Simulation summary

Formula & Symmetry & Case & Functional & Remark & Result & experimental value \\
\hline
Mg3CdO4 & Pm-3m & +2% biaxial strain in the (001) plane & BLYP & - & average electron effective mass 0.23 m0 & - \\
rock-salt ZnTe & Fm-3m & - & DFT-LDA & - & electronic density of states near the Fermi level (within about 0.2 eV) 0.492 states/eV per atom; mean Fermi speed 6.826 10⁵ m/s; G_VRH 27.43 GPa; Young's modulus (Voigt–Reuss–Hill average) 72.72 GPa; C11 123.3 GPa; C12 42.47 GPa & ZnTe (F-43m): shear modulus = 23.4 GPa; ZnTe (zincblende, F-43m): Young's modulus = 64 GPa (isotropic polycrystal average) \\
ordered Si0.5Ge0.5 & P3m1, no. 156 & - & DFT (PBEsol) & - & formation enthalpy 0.03 eV atom⁻¹ & - \\
Ba3B2As4 & P212121, no. 19 & at 6 GPa & HSE06@PBE & - & theoretical VBM–CBM gap 0.98 eV & - \\
In2GaAlN4 & P3m1 & - & DFT (PBE) & - & formation enthalpy -0.29 eV atom⁻¹ & - \\
AuAg9InGe & Pm, no. 6 & keeping the AuAg9InSn lattice & r2SCAN meta-GGA & - & electronic density of states near the Fermi level (within about 0.4 eV) 0.283 states/eV per atom & - \\
silicon dicarbide (SiC2) & P-3m1, no. 164 & +1% biaxial (0001) strain at constant perpendicular cell length & Tersoff (force field) & without LO-TO splitting & highest optical phonon frequency at Γ 2649 cm-1 & - \\
TiSiN2O & P21, no. 4 & +4.5% isotropic strain within the (001) plane & PET-OMat-S (machine-learned potential) & - & V/N 14.8 A^3/atom & - \\
boron monoarsenide (BAs) & P63/mmc, no. 194 & - & rev-vdW-DF2 & - & lowest zone-centre optic mode frequency (negative when imaginary) 30.67 cm-1 & - \\
GaB2N2As & P3m1, no. 156 & at 10 GPa & DFT (PBEsol) & - & V/N 9.9 A^3/atom & - \\
AlB7N6P2 & Cm, no. 8 & at 1.5 GPa & PBE+D3(BJ) & - & average electron effective mass 0.65 m0 & - \\
LiCuInS3 & Imm2, no. 44 & at 3 GPa & DFT (PBE) & - & theoretical VBM–CBM gap 0.00 eV & - \\